We ran r²SCAN's bands fitted to HSE06's (with spin-orbit coupling) on calcite-type GaBO3 in R-3c and found that its band gap of the bands used, in HSE06 with spin-orbit coupling is 6.25 eV.
We ran r²SCAN on benitoite-type BaZrSi3O9 and found that its static dielectric constant is 8.9. When it is measured, the static permittivity is 7.68 (polycrystal, microwave resonance).
When Li2SiO3 in Cmc2_1 is calculated with a photodiode's simulation (drift-diffusion, with HSE06's gap and AMSET on r²SCAN's bands), the quantum efficiency at 248 nm is 0.00 %.
When Hf3BN2 in Cmcm is calculated with anisotropic Eliashberg theory in r²SCAN, the superconducting temperature by anisotropic Eliashberg theory in r2SCAN is 3.2 K.
We ran r²SCAN on AuInO2 in P6_3/mmc and found that its volume is 14.8 Å³ per atom.
We ran Boltzmann equation in r²SCAN+rVV10 on LiSrSb in Pnma and found that its share of the lattice thermal conductivity that is tunnelling between modes at 300 K by the Boltzmann equation in r2SCAN is 3.19 %, its ratio of the best direction's lattice thermal conductivity to the worst's at 300 K by the Boltzmann equation in r2SCAN is 1.61, its lattice thermal conductivity in its worst direction at 300 K by the Boltzmann equation in r2SCAN is 2.70 W/(m K), its mean width of the phonons, as a share of their frequency, at 300 K by the Boltzmann equation in r2SCAN is 1.90 % and its mean lattice thermal conductivity at 300 K by the Boltzmann equation in r2SCAN is 3.46 W/(m K).
We ran r²SCAN on ScIrSi2 in Pnma and found that its volume is 15.2 Å³ per atom.
We ran HSE on β-Sr2SiO4 and found that its theoretical least direct gap is 6.34 eV, its density is 4.51 g/cm³ and its energy above competing phases is -51 meV/atom. Experiment gives Sr2SiO4 (phase not stated) a density of 4.5 g/cm³.